Calculated properties

formula  symmetry  system  method  calculated min. direct gap [eV]  experimental value
molybdomenite (lead selenite)  -  ε_biax = -1.6% in the (001) plane  HSE06@PBE  3.945  unstrained PbSeO3 (P21/m): band gap = 3.17 eV
AsLiSe2  Cm, monoclinic  -  PBE  0.501  AsLiSe2 (Cc): band gap = 1.06 eV (powder)
Li2Nb2O7Pb  I4/mmm, tetragonal  -  HSE06@PBE  4.177  -
ilmenite-type lithium niobate  -  -  HSE06@PBE  5.870  LiNbO3 (R3c): smallest direct gap = 4.12 eV (optical absorption)
GaAlSb2  P3m1  at 20 GPa  PBE+D3  0.954  -
yttrium orthoaluminate (YAlO3)  R-3c, rhombohedral  at 2.5 GPa  HSEsol  6.807  -
ordered Sc0.5Ga0.5N  P3m1, trigonal  ε_biax = +3% in the (11-20) plane  GW (G₀W₀@PBE)  2.675  -
MgZnO2  P3m1  +2% biaxial strain in the (0001) plane  PBE0@PBE  4.098  MgZnO2 (alloy, P63mc): band gap = 4.5 eV (film)
ordered Sn0.5Si0.5C  P63mc, hexagonal  -  GW (G₀W₀@PBE)  2.987  -
CuAu-ordered GaP0.5As0.5  P-4m2, tetragonal  +1% (001) biaxial strain, out-of-plane dimension fixed  r2SCAN+rVV10  1.423  GaP0.5As0.5 (alloy, F-43m): smallest direct gap = 2.04 eV (polycrystal, 1e+17 carriers per cm³, 300 K, electroreflectance)
BaO2STi  P4/mmm, tetragonal  -  LAK  1.332  -
ordered NaCl0.5Br0.5  R-3m, rhombohedral  same cell size and shape as Ag2ClBr  revPBE  5.156  -
CrO6W  Amm2, orthorhombic  -  LDA  1.720  -
BaHf2O6Pb  P4/mmm, tetragonal  -  vdW-DF  3.832  -
CsI6RbSn  F-43m, cubic  +1.5% [111] uniaxial strain  HSE06  0.725  -
AlLuO8Ta2  P2, monoclinic  -  r2SCAN0  6.644  -
CuS3Ta  Pnma, orthorhombic  ε_biax = -1% in the (001) plane  PBEsol  0.244  CuS3Ta (Pnma): optical gap = 1.0 eV (roughly, at an unstated temperature, by diffuse reflectance, on a powder)
HfPtS4  P2/m, monoclinic  ε_biax = +2% in the (100) plane  PBE0@PBE  2.448  -
Ge2In2O5  P-3m1, trigonal  same cell size and shape as Ge2Ga2O5  r2SCAN+rVV10  1.044  -
NaBrF6  R-3  -  PBE0@PBE  5.691  -
CdZnTe2  R3m  -0.75% biaxial strain in the (0001) plane  HSE06@PBE  1.713  -
WMoTe4  P-6m2  +1.5% biaxial strain in the (0001) plane  PBEsol  0.801  -
AlN3ScY  P3m1, trigonal  ε_biax = +1.5% in the (0001) plane  GW (G₀W₀@PBE)  2.373  -
Sr2H2ClBr  P4mm  -  GW (G₀W₀@PBE)  5.901  -
zirconium silicate (ZrSiO4)  P21, monoclinic  -  r2SCAN  2.920  -
ZrSi3O8  C2  -  HSE06@PBE  6.978  -
Ge2SbTe5Y  P3m1, trigonal  +1.6% [0001] uniaxial strain  HSE06@PBE  0.889  -
hexagonal germanium dioxide  -  +1.5% uniaxial deformation along [11-20], cell otherwise fixed  PW91  3.171  unstrained GeO2 (hexagonal, quartz type, P3121): band gap = 6.6 eV
ordered Ba0.5Sr0.5HfO3  P4/mmm, tetragonal  +2% [010] uniaxial strain  HSE06  5.316  -
In3Al2P2As3  R3m  -  PBE0  1.986  -
ordered In0.5Ga0.5S0.25Se0.75  R3m, rhombohedral  ε_biax = -1.6% in the (0001) plane  revPBE+D3(BJ)  0.818  -
tetragonal silicon disulfide  -  +1.5% (001) biaxial strain, out-of-plane dimension fixed  GW (G₀W₀@PBE)  4.332  -